When Pt2CuSn4 intermetallic (space group R-3m) is calculated with r2SCAN+rVV10, the density is 10.69 g/cm3, the energy above the lowest-energy combination of other phases is 9 meV/atom, the cohesive energy E_c is 4.70 eV/atom and the DOS at the Fermi level is 0.33 per eV per atom.
When In4As3P (space group P-43m) is calculated with HSE, the calculated minimum direct energy gap is 0.66 eV and the bandgap calculated with spin–orbit coupling (SOC) is 0.55 eV.
When Li3GdAs2 (lithium gadolinium arsenide) (space group P-3m1) is calculated with r²SCAN, the atomic volume is 17.8 A^3/atom.
We ran r²SCAN on Sb4Te2S (space group R-3m) and found that its calculated band gap is 0.00 eV.
We ran r²SCAN on the (001) surface of CaSi (space group Pnma) and found that its surface energy γ is 1.02 J/m^2.
We ran r2SCANh on BaHf4N6 (barium hafnium nitride) (space group Cmcm) and found that its magnetic moment is 0.00 μ_B/atom.
In the lab, TaS2 (P63/mmc) shows a formation enthalpy of -354 kJ/mol (powder, Kubaschewski's thermochemical tables). We ran optB86b-vdW on 1T-TaS2 (space group P-3m1) and found that its E_form is -1.11 eV/atom.
We ran r²SCAN on Pd5InAs (space group P4/mmm) and found that its compression modulus is 160 GPa.
When Zr15VO32 (zirconium vanadium oxide) (space group P1) is calculated with HSE, the calculated band gap is 2.94 eV.
We ran r2SCAN+U on the (102) Magnéli phase V6O11 surface and found that its surface energy γ is 0.98 J/m^2.
When ScCuAl (space group Amm2) is calculated with r²SCAN, the compression modulus is 106 GPa.
When Cu2MgSiSe2S2 (space group C2) is calculated with HSE, the hole Fermi surface complexity factor (HSE06) is 1.1, the m_h* in the lightest direction (HSE06) is 1.02 m₀, the HSE06-calculated hole mass m_h along the highest-mass direction is 1.17 m₀, the minimum vertical separation between the two highest valence bands near the VBM (HSE06) is 0.04 eV, the assured p-type complexity factor at the HSE06 level is 1.1 and the assured HSE06 hole DOS effective mass is 1.15 m₀.